Simulation summary

Sc3Ru2Co (space group P4/mmm) by r2SCAN => lattice parameter a 3.170 Å, unit-cell edge length c 9.455 Å, mass density 6.919 g cm⁻³, average nearest-neighbor distance 2.734 Å, shortest interatomic distance 2.725 Å
MgZnS2 (space group Pmc21), (010) surface, 6.8 Å film by mBEEF => ionisation energy 6.66 eV
Sc2ZnGa (space group P4/mmm), Si substituting for Ga, 1 in 8 by r2SCAN => energy of substitution 0.05 eV
InGa₃P₄ (indium gallium phosphide) (space group Amm2, No. 38), substitutional Te impurity at the P site (next to 4 Ga), 1 in 16 by r2SCAN => energy of substitution 1.28 eV
CaWO₄ (calcium tungsten oxide) (space group C2/c, No. 15), substitutional Hf impurity at the Ca site, 1 in 4 by optB88-vdW (remark: doubtful: it includes the strain energy of another functional's geometry) => energy of substitution 1.68 eV
MgCuAs (magnesium copper arsenide) (space group P3m1, No. 156), (112̄0) slab, 8.2 Å film by r2SCAN+D3(BJ) => specific surface energy 0.86 J m-2
Cd₂Zn₃S₅ (cadmium zinc sulfide) (space group C2, No. 5), (100) slab, 8.8 Å film by PBEsol+D3(BJ) => ionisation energy 5.56 eV
Pt₂AuTe₃ (platinum gold telluride) (space group P3̄m1, No. 164) by PBEsol => DOS near E_F (about ±0.4 eV) 0.398 states/eV per atom, modulus of rigidity (Hill average) 24.29 GPa, Young's modulus E in the Hill approximation 66.19 GPa, C11 121.5 GPa, C12 57.92 GPa, C13 65.88 GPa
NpIr₂Si₂ (neptunium iridium silicide) (space group P4/nmm, No. 129), (100) slab, 6.1 Å film by PBEsol (remark: not the ground state) => average nearest-neighbor distance 2.488 Å, film thickness measured between the outermost atomic centers 4.356 Å, shortest interatomic distance 2.319 Å
ClIRb (space group P1̄, No. 2), (100) slab, 18.3 Å film by HSE06 => E_vac − E_CBM 3.09 eV
Cd₂ORb₂Se₂ (space group C2/m, No. 12), substitutional Sb impurity at the Se site, 1 in 8 by PBEsol => energy of substitution 2.33 eV
Mg-Ga compound MgGa₃ (space group Pm3̄m, No. 221) by r2SCAN => DOS near E_F (about ±0.2 eV) 0.324 states/eV per atom, average Fermi velocity 13.27 10⁵ m/s
V2CoGa (space group P4/mmm) by r2SCAN => DOS near E_F (about ±0.4 eV) 1.040 states/eV per atom
V-Co compound V₅Co₈ (space group R3̄m, No. 166), (101̄1) slab, 7.8 Å film by PBEsol (remark: doubtful: the cells may be in different spin or electronic states, so their differences needn't come from the stated change) => net magnetic moment μ 0.15 μB per atom
Ti-Ru-Al compound TiRu₂Al (space group P4/mmm, No. 123), (110) slab, 4.3 Å film by PET-OMat-S (machine-learned potential) => specific surface energy 2.33 J m-2
wolframite-type InO₄Ta, substitutional Nb impurity at the In site, 1 in 4 by WC => total magnetization of the cell 2.002 μB, largest on-site spin moment 1.206 μB
beta-OsP₄, (001) slab, 11.7 Å film by optB88-vdW => ionisation energy 5.18 eV
tetragonal spinel Cr₂NiO₄, substitutional Al impurity at the Ni site, 1 in 4 by r2SCAN => DOS near E_F (about ±0.4 eV) 0.184 states/eV per atom, spin polarisation near the Fermi level -99.85 %, total magnetization of the cell 29 μB, largest on-site spin moment 2.880 μB
Pb (space group I41/amd) by PBEsol => average volume per atom 31.2 Å³/atom; vs experimental value: Pb (Fm-3m): volume 30.32 Å³/atom (diffraction)
Sc-Pd-Ag compound Sc₄PdAg₃ (space group P4/mmm, No. 123), neutral Ag antisite on the Sc site (8-fold site), 32-atom cell by PBEsol => DOS near E_F (about ±0.4 eV) 0.874 states/eV per atom
Mg6ZnAl (space group Cmmm) by OFR2 => DOS near E_F (about ±0.4 eV) 0.378 states/eV per atom
GeHf₂Nb₃Si₂V (space group Amm2, No. 38) by optPBE-vdW (remark: doubtful: it includes the strain energy of another functional's geometry) => formation energy per atom -0.44 eV atom⁻¹
Ba₂IrCuO₆ (barium iridium copper oxide) (space group I4/m, No. 87) by PBEsol (remark: not the ground state) => DOS near E_F (about ±0.4 eV) 0.563 states/eV per atom, spin polarisation near the Fermi level 19.56 %, largest on-site spin moment 1.024 μB
Ta₂CrS₆ (tantalum chromium sulfide) (space group C2/m, No. 12), sheet, 2 layers by PBEsol => work function φ 5.44 eV
RbSr₂BiO₅ (rubidium strontium bismuth oxide) (space group Immm, No. 71), (100) slab, 6.3 Å film by r2SCAN => theoretical E_g (direct) 1.348 eV
TaW₂MoS₈ (tantalum tungsten molybdenum sulfide) (space group Cm, No. 8), substitutional Se impurity at the S site (site 1 of 8), 1 in 32 by r2SCAN+D3(BJ) => lattice parameter a 25.18 Å, lattice parameter b 3.215 Å, unit-cell edge length c 5.573 Å, average nearest-neighbor distance at the 3-coordinate dopant site 2.533 Å, volume change per atom 0.428 %
La-Pt-Ag compound LaPt₂Ag₃ (space group P6/mmm, No. 191), substitutional Y impurity at the La site, 1 in 6 by r2SCAN => energy of substitution 0.39 eV
Al₂C₅Hf₂Si₂ (space group R3m, No. 160), substitutional Cd impurity at the Al site (3-fold site), 1 in 8 by r2SCAN => lattice parameter a 3.284 Å, unit-cell edge length c 40.61 Å, average nearest-neighbor distance at the 3-coordinate dopant site 2.047 Å, volume change per atom 1.857 %
ClRhTe, neutral Rh-site vacancy in a sheet, 36-atom cell, from the pure elements by r2SCAN+rVV10 (remark: doubtful: it includes the strain energy of another functional's geometry) => formation energy 1.96 eV
AuCu₂In₄PdSn₈ (space group C2/m, No. 12) by WC => DOS near E_F (about ±0.4 eV) 0.452 states/eV per atom
YNiP (yttrium nickel phosphide) (space group P6₃/mmc, No. 194), neutral P antisite on the Ni site, 36-atom cell by N12 => DOS near E_F (about ±0.4 eV) 0.513 states/eV per atom
Y3PtAl3Ge2 (space group P-62m), (10-10) surface, 18.0 Å film by HSE06 (remark: doubtful: it includes the strain energy of another functional's geometry) => specific surface energy 1.04 J m-2